DFT results

1. KNa2AgO2 (space group I4mm): PBE+D3 (remark: without LO-TO splitting) highest optical phonon frequency at Γ 518 cm^-1
2. SnSeTe, two-dimensional crystal: LDA (remark: without LO-TO splitting) highest optical phonon frequency at Γ 219 cm^-1
3. HfSn3Se8 (space group Pmmm): SevenNet-l3i5 (machine-learned potential) (remark: doubtful: it relaxed to a cell whose proportions differ from the given one's by over 8%; without LO-TO splitting) highest optical phonon frequency at Γ 174 cm^-1
4. ScAlO3 (space group R3c): MACE-MPA-0 (machine-learned potential) (remark: without LO-TO splitting) highest optical phonon frequency at Γ 694 cm^-1
5. NaMn2InS4 (space group I-42m): SevenNet-l3i5 (machine-learned potential) (remark: without LO-TO splitting) highest optical phonon frequency at Γ 294 cm^-1
6. B2NP (space group P3m1): MACE-MPA-0 (machine-learned potential) (remark: without LO-TO splitting) highest optical phonon frequency at Γ 731 cm^-1
7. t-ZrO2, -2.25% uniaxial strain along [110]: PBEsol (remark: without LO-TO splitting) highest optical phonon frequency at Γ 657 cm^-1; vs expt.: unstrained ZrO2 (tetragonal, P42/nmc): highest zone-centre phonon 648 cm⁻¹ (powder, Raman spectroscopy)
8. Ni4GeSi3 (space group Pm): PET-OMat-S (machine-learned potential) (remark: without LO-TO splitting) highest optical phonon frequency at Γ 393 cm^-1